Simulation summary

Al7CdCa2 (P4mm, #99) by r2SCAN+SOC => volume 21.3 Å³ per atom
HgNiYGe2 (I-4m2, #119), +2.25% isotropic strain within the (001) plane by hybrid DFT (HSE06) => volume 19.0 Å³ per atom
Zn2MgSrH4F4 (Cmmm, #65) by PET-MAD-S 1.6+D3(BJ) (machine-learned potential) => volume 11.8 Å³ per atom
Sr2BaH3O3Br3 (R3, #146) by DFT (PBEsol) => volume 19.8 Å³ per atom
CdSe (R3m) by DFT (r2SCAN) => volume 28.9 Å³ per atom; vs lab value: CdSe (P63mc): volume = 28.05 Å³/atom (diffraction)
ZnHgCd2Se3S (Pmm2, #25) by DFT (r2SCAN) => volume 26.4 Å³ per atom
Ga4P3As (P3m1) by DFT (PBEsol) => volume 20.7 Å³ per atom
ScBaO2F (P4/mmm, #123) by DFT (PBEsol) => volume 14.2 Å³ per atom
Pt3Ti3Ge2C (I-4m2, #119) by PET-OMAD-S (machine-learned potential) => volume 16.2 Å³ per atom
fluorite-type Sn2Pt by MACE-MPA-0 (machine-learned potential) => volume 23.5 Å³ per atom; vs lab value: volume = 22.19 Å³/atom (diffraction)
Al4NPAs2 (P-42m, #111), -1% isotropic strain within the (001) plane by GFN1-xTB (tight binding) => volume 18.7 Å³ per atom
Ru7Ta (P-6m2, #187) by DFT (PBEsol) => volume 13.9 Å³ per atom
Mn2FeAl (F-43m) by DFT (PBEsol) (remark: doubtful) => volume 11.3 Å³ per atom
GeCd2Zn3O6 (R3) by PET-OMat-S (machine-learned potential) => volume 14.2 Å³ per atom
kesterite SnZnAg2Te4 by DFT (r2SCAN) => volume 32.2 Å³ per atom
Pb2SrCs2Se4 (C2/m, #12) by optPBE-vdW => volume 37.8 Å³ per atom
Sn2Cu4Se3STe2 (P1, #1) by DFT (PBEsol) => volume 23.7 Å³ per atom
Pt2PdFe (P4/mmm, #123), +0.75% [110] uniaxial strain by hybrid DFT (HSE06) => volume 14.7 Å³ per atom
ZnPbP2 (I-42d), +2% biaxial strain in the (001) plane by PET-OMat-S+D3(BJ) (machine-learned potential) => volume 24.0 Å³ per atom
La3Na3S3Te2Se (Cm, #8) by DFT (PBEsol) => volume 28.0 Å³ per atom
SnNi5 (C2/m, #12) by hybrid DFT (HSE06) => volume 11.8 Å³ per atom
AlGa2B2P5 (Cm, #8) by hybrid DFT (HSE06) => volume 16.5 Å³ per atom
Cu3Pt (Pm-3m, #221) by vdW-DF2 => volume 14.3 Å³ per atom
AlScN2 (C2/m, #12), +2% [100] uniaxial strain by DFT (r2SCAN) => volume 10.1 Å³ per atom
AgAlS2 (P3m1) by DFT (PBEsol) => volume 17.9 Å³ per atom; vs lab value: volume = 18.14 Å³/atom (diffraction)
SrCsH2F (P4/mmm, #123), +3% isotropic strain within the (001) plane by DFT (PBEsol) => volume 23.0 Å³ per atom
Au2Ca2PSb (P3m1, #156), pressurized to 4 GPa by hybrid DFT (HSE06) => volume 21.8 Å³ per atom
Ge2SSe3 (Cm, #8) by rev-vdW-DF2 => volume 28.8 Å³ per atom
SnZn2Se2S2 (C2, #5) by r2SCAN+D3(BJ) => volume 23.6 Å³ per atom
Li3NaB2F10 (C2/m, #12), +1% isotropic strain within the (001) plane by WC => volume 11.1 Å³ per atom
NaSbW2O8 (I-4, #82) by PET-OMAD-S (machine-learned potential) => volume 12.7 Å³ per atom
GaAlIr2 (Fm-3m, #225) by hybrid DFT (HSE06) => volume 13.5 Å³ per atom